Calculated properties

Calculations on TiNi2Cu (P4/mmm) with EAM (force field) (remark: doubtful: it relaxed to a cell whose proportions differ from the given one's by over 8%) yield a mean atomic volume of 13.0 Å³/atom. Calculations on SrPbP (P4/nmm, tetragonal) with DFT (r2SCAN) yield a ΔH<sub>f</sub> of -0.84 eV/atom. With DFT (LDA), we obtain for YScZn<sub>2</sub> (Fm-3m, cubic) a ΔH<sub>f</sub> of -0.37 eV/atom. Calculations on RuNiIr (I4mm, tetragonal) (in the RuNiCu lattice) with DFT-PBEsol yield a ρλ perpendicular to the c-axis of 3.936 10⁻¹⁶ Ω m² and a ρλ figure of merit for c-axis transport of 5.419 10⁻¹⁶ Ω m². With GFN1-xTB (tight binding), we obtain for zinc blende gallium nitride (F-43m, cubic) (shear strain of +3.6% between the [110] and [001] directions) a strain energy of 3.641 meV/atom and a shear component of the stress tensor of 2.503 GPa. With hybrid DFT (HSE06), we obtain for Sn<sub>2</sub>Ge<sub>3</sub>S<sub>2</sub>Se<sub>3</sub> (R3m, rhombohedral) (remark: doubtful: the gap is so narrow that the bands may be inverted) a CBM effective mass of 0.27 m0. With hybrid DFT (HSE06), we obtain for MgCd5S2Te4 (P3m1) (at 3 GPa) a mean atomic volume of 29.7 Å³/atom. Calculations on K<sub>2</sub>ZnGeCl<sub>6</sub> (R3, rhombohedral) with DFT-PBEsol (remark: doubtful: two programs disagree under PBEsol) yield a mean atomic volume of 30.9 Å³/atom. Calculations on SrCuSn (P6<sub>3</sub>/mmc, hexagonal) with optB88-vdW yield an elastic stiffness coefficient c<sub>33</sub> of 38.48 GPa, an elastic stiffness coefficient c<sub>44</sub> of 22.54 GPa, a ν (Hill average) of 0.311, a v<sub>L</sub> (polycrystal) of 3.489 km s⁻¹, a v<sub>t</sub> (polycrystal) of 1.827 km s⁻¹ and a Θ<sub>D</sub> (elastic) of 200.9 K. With vdW-DF-cx, we obtain for La2Ni3Ge (R-3m) a density of electronic states g(E) within roughly 0.2 eV on either side of the Fermi level of 0.851 states/eV per atom. Calculations on Mg<sub>2</sub>STe (P3m1, trigonal) (under uniaxial strain of -3% in the [0001] direction) with PET-OMat-S (machine-learned potential) yield a strain energy of 3.850 meV/atom and a uniaxial normal stress (compression negative) of -1.395 GPa. With PET-OMat-S (machine-learned potential), we obtain for TaTi<sub>2</sub>W<sub>3</sub>C<sub>3</sub> (P3m1, trigonal) a min. optical phonon freq. at Γ (imag. as negative) of 46.11 cm⁻¹. Calculations on CaLaSi<sub>2</sub> (Amm2, orthorhombic) with TM yield a mean atomic volume of 24.0 Å³/atom. With DFT (LDA), we obtain for PtAg2CuAl4 (P3m1) a density of electronic states g(E) within roughly 0.2 eV on either side of the Fermi level of 0.181 states/eV per atom. With ωB97X, we obtain for MgZnSe<sub>2</sub> (R-3m, rhombohedral) a theoretical electronic band gap of 5.53 eV. Calculations on Mg<sub>2</sub>Sn<sub>2</sub>Se<sub>3</sub>Te (Cm, monoclinic) with DFT (r2SCAN) yield a minimum first-shell distance around Sn of 2.898 Å and a distance from Sn to its farthest first-shell neighbor of 3.130 Å. With r2SCAN+SOC, we obtain for RbRaF<sub>6</sub> (Pm-3, cubic) (under uniaxial strain of -1% in the [001] direction) a mean atomic volume of 17.3 Å³/atom. With DFT (LDA), we obtain for Ca4PBiBr2 (P2/m) (remark: doubtful) an average ε<sub>∞</sub> of 7.399 and a directionally averaged long-wavelength refractive index of 2.720. Calculations on Li<sub>2</sub>Zn<sub>2</sub>AsP (Cm, monoclinic) with vdW-DF2 (remark: doubtful: the gap is so narrow that the bands may be inverted) yield a CBM effective mass of 0.03 m0. Calculations on 3R-molybdenum diselenide (under uniaxial strain of -2.4% in the [0001] direction) with r2SCAN+D3(BJ) (remark: without LO-TO splitting) yield a highest-frequency Γ mode without LO–TO splitting of 354 cm⁻¹. In experiments on MoSe2 (2H, P63/mmc), the highest zone-centre phonon is 353 cm⁻¹ (few layers, film, 2 layers, 300 K, confocal Raman). With hybrid DFT (HSE06), we obtain for Ta<sub>2</sub>TiNi (P4mm, tetragonal) a density of electronic states g(E) within roughly 0.2 eV on either side of the Fermi level of 0.504 states/eV per atom and a mean Fermi speed of 3.512 10⁵ m/s. Calculations on SrPdO3 (P63mc) with r2SCAN+D3(BJ) yield a ΔH<sub>f</sub> of -1.62 eV/atom. With PET-OMat-S (machine-learned potential), we obtain for PdAl<sub>4</sub>Si (P4/mmm, tetragonal) a mean atomic volume of 17.7 Å³/atom. With DFT-PBEsol, we obtain for Ti<sub>4</sub>Zr<sub>4</sub>Bi<sub>3</sub>Sb (Amm2, orthorhombic) a ΔH<sub>f</sub> of -0.30 eV/atom. With r2SCAN+D3(BJ)-ATM+SOC, we obtain for L12 HfPt<sub>3</sub> (-2.25% (001) biaxial strain) a density of electronic states g(E) within roughly 0.2 eV on either side of the Fermi level of 0.056 states/eV per atom, a strain energy of 21.62 meV/atom and an average in-plane stress (σ<sub>xx</sub> + σ<sub>yy</sub>)/2 (tensile > 0) of -10.10 GPa. Calculations on CaMg<sub>2</sub>VO<sub>4</sub> (Cmmm, orthorhombic) with r2SCAN+SOC (remark: not the ground state) yield a net spin moment of 0.37 μB/atom. With hybrid DFT (HSE06), we obtain for ZrAgGa<sub>2</sub> (P4/mmm, tetragonal) a mean atomic volume of 17.6 Å³/atom. Calculations on La4Se3O4 (Amm2) (-1.6% biaxial strain in the (010) plane) with DFT (r2SCAN) yield a min. optical phonon freq. at Γ (imag. as negative) of 35.18 cm⁻¹ and a directionally averaged long-wavelength refractive index of 2.886. Calculations on zinc blende cobalt mononitride with hybrid DFT (HSE06) (remark: without LO-TO splitting) yield a highest-frequency Γ mode without LO–TO splitting of 674 cm⁻¹. Calculations on TiPd5 (Cmmm) with DFT-PBEsol yield a min. optical phonon freq. at Γ (imag. as negative) of 125.8 cm⁻¹. Calculations on Ni4GaAl3 (P4/mmm) with HISS yield a theoretical electronic band gap of 0.00 eV. Calculations on Cs<sub>2</sub>PdClBr<sub>3</sub> (Amm2, orthorhombic) with DFT (r2SCAN) yield a mean atomic volume of 41.4 Å³/atom.